CsRbBr2F2 (I4mm) was studied in r²SCAN, where its volume equals 29.0 Å³ per atom.
RuBaAs (#129) was studied in HISS, where its volume equals 28.8 Å³ per atom.
Within HSE, Bi2Y4AsTe (#10) is found to have a volume of 28.9 Å³ per atom.
Within r²SCAN, Al2Pd2Mg (#2) is found to have a volume of 16.1 Å³ per atom.
Within r²SCAN, YCuW2O8 (P-1) is found to have a volume of 12.9 Å³ per atom. Experimentally, YCuW2O8 (P1) has a volume of 12.59 Å³/atom (diffraction).
Al4PAs2Sb (#82) was studied in GFN1-xTB (tight binding), where its volume equals 22.3 Å³ per atom.
Within GGA-PBEsol, Zn2Sn4Pb2SeS7 (#1) is found to have a volume of 24.2 Å³ per atom.
Within HSE, Cd3Hg2STe4 (P1) is found to have a volume of 33.2 Å³ per atom.